DFT results

HSE06 predicts that Pb2LiCuS2F2 [P-4m2] (-2.4% biaxial strain in the (001) plane) has a lattice constant a of 3.878 Å, a c of 9.023 Å, a mass per unit volume of 7.184 g/cm^3, a mean nearest-neighbor separation of 2.454 Å, a shortest F–neighbor distance in the first coordination shell of 2.506 Å and a maximum first-shell F–neighbour separation r_max of 2.742 Å.
WC gives Heusler Co2MnSi (-1.6% (001) biaxial strain) a calculated bandgap of 0.0 eV. When unstrained Co2MnSi (full-Heusler, Fm-3m) is measured, the band gap is 0 eV (metallic, no gap).
PBEsol+SOC predicts that MnTe [I-4m2] has a total magnetic moment per atom of 0.0 μB/atom.
SCAN predicts that VGaO4 [I41/a] has an effective mass of electrons of 1.91 mₑ.
PET-OMat-S (machine-learned potential) predicts that MgCdHg2Te4 [P3m1] has a B0 of 32 GPa.
HSE06 predicts that L12 TiPd3 [Pm-3m] (+1.2% biaxial strain in the (111) plane) has an atomic volume of 15 Å³/atom. In experiments on unstrained TiPd3 (Pm-3m), the volume is 13.94 Å³/atom (diffraction).
LDA gives Al3N2As [Cmc21] an effective mass of electrons of 0.34 mₑ.
PET-OMat-S (machine-learned potential) predicts that Sn6AuPd3 [R-3m] has a formation energy of -0.4 eV atom⁻¹.
PBEsol gives MnAuO2 [R-3m] (cell parameters taken from AuCoO2) a density of states within about 0.2 eV of the Fermi energy of 0.512 states/eV per atom, a ⟨vF⟩ of 2.329 10⁵ m/s, a spin polarization near the Fermi level of -74.44 % and a maximum local spin moment of 2.030 μB.
PBEsol+DMFT gives Nb3W [Immm] a max. long-lived d moment (PM state) of 0.096 μB, a maximum short-time (τ = 0) d-shell moment of 1.729 μB and a mass enhancement m*/m of 1.087.
MACE-MPA-0 (machine-learned potential) predicts that Au2Pd2AgNi [P3m1] has an elastic constant C11 of 210.7 GPa, an elastic constant C12 of 110.4 GPa, an elastic constant C13 of 76.43 GPa, an elastic constant C33 of 239.8 GPa and an elastic constant C44 of 22.34 GPa.
HSE06 gives C5H12Cl2N2Pd [P212121] (1.5 GPa) (remark: doubtful) a hole effective mass (harmonic mean over directions) of 3.976 mₑ.